- 4Hc-TaSe2 (P63mc), sheet, 2 layers: LDA vacuum work function 5.69 eV [experimental value: TaSe2 (P63/mmc): work function = 5.5 eV (film, 4 layers, in-situ ultraviolet photoemission)]
- NiSO (R3m), two-dimensional structure, 2 layers thick: rev-vdW-DF2 (remark: doubtful) vacuum work function 5.60 eV
- InAl$_2$AsBi$_2$ (Cm), (010) face, t$_{film}$ = 6.7 Å: GGA-PBE vacuum work function 4.52 eV
- delafossite PdCoO$_2$ (R$\bar{3}$m), (11$\bar{2}$0) face, t$_{film}$ = 5.6 Å: r²SCAN vacuum work function 4.79 eV [experimental value: PdCoO2 (R-3m): work function = 7.8 eV (single crystal, (0001) face, scanning tunnelling microscopy)]
- VPtSi (F$\bar{4}$3m), (110) face, t$_{film}$ = 10.2 Å: GGA-PBEsol (remark: doubtful) vacuum work function 4.69 eV
- GeSb$_2$Se$_2$Te$_2$ (R$\bar{3}$m), (10$\bar{1}$1) face, t$_{film}$ = 3.5 Å: LDA vacuum work function 4.99 eV
- Mo$_2$AsP (Pmc2$_1$), (010) face, t$_{film}$ = 19.2 Å: LDA vacuum work function 3.84 eV
- VNbAs$_2$Br$_2$, two-dimensional structure: optB86b-vdW (remark: doubtful) vacuum work function 4.19 eV
- Fe (elemental iron), (110)-oriented film, approx. thickness 8 Å, Co instead of the outermost Fe: GGA-PBE vacuum work function 4.77 eV
- half-Heusler LuPtBi (F$\bar{4}$3m), (110) face, t$_{film}$ = 7.1 Å: GGA-PBE vacuum work function 3.84 eV
- HfTiGe$_2$ (Amm2), (010) face, t$_{film}$ = 7.6 Å: GGA-PBEsol vacuum work function 3.92 eV
- Ta$_2$W$_2$Mo (Cm), (010) face, t$_{film}$ = 6.7 Å: WC vacuum work function 4.84 eV